Computed values

the CdHg2S3(1 0 0) surface (space group Imm2, No. 44) (10.4 Å thick film) was studied in HSE06, where its ionization potential (IP) equals 6.21 eV.

A nanosheet of ThSe2Cl2 (space group C2/m, No. 12) (3-layer stack) was studied in r²SCAN+D3(BJ), where its ionization potential (IP) equals 6.01 eV.

the Ti2SnO6(10-10) surface (space group P-31m, No. 162) (13.0 Å thick film) was studied in PBEsol, where its ionization potential (IP) equals 6.54 eV.

Within PBEsol, a nanosheet of HfSn2Se6 (space group P-31m, No. 162) (3-layer stack) is found to have an ionization potential (IP) of 6.09 eV.

A film with its surfaces parallel to the (110) planes of SrCaSn (thickness: approx. 11 Å) was studied in LDA, where its ionization potential (IP) equals 3.42 eV.

A nanosheet of YSiTe3 (space group P-31m, No. 162) (layer number N = 1) was studied in v2-sregTM, where its ionization potential (IP) equals 5.85 eV.

Within HSE06, a sheet of CoFCl (space group P21/m) (2 layers) is found to have an ionization potential (IP) of 8.06 eV.

Within PBEsol, an Al dopant on a B site (AlB) in a sheet of BSe (site fraction 1/32) is found to have an ionization potential (IP) of 5.60 eV.

the BaHfAs2(11-20) surface (space group P6_3/mmc, No. 194) (8.0 Å thick film) was studied in r²SCAN, where its ionization potential (IP) equals 3.38 eV.

the MgBiO3(11-20) surface (space group R-3, No. 148) (8.4 Å thick film) was studied in HSE06, where its ionization potential (IP) equals 6.66 eV.

A sheet of Sb2Se3 (space group P21/c) (2 layers) was studied in HSE06+D3(BJ), where its ionization potential (IP) equals 5.65 eV. In experiments on Sb2Se3 (orthorhombic, Pbnm setting, Pnma), the ionisation energy is 5.13 eV ((100) face, XPS valence band edge and secondary electron cut-off).

Within PBEsol, the (10-11) surface of Na2ThAs2 (space group P-3m1) (17.2 Å film) is found to have an ionization potential (IP) of 4.35 eV.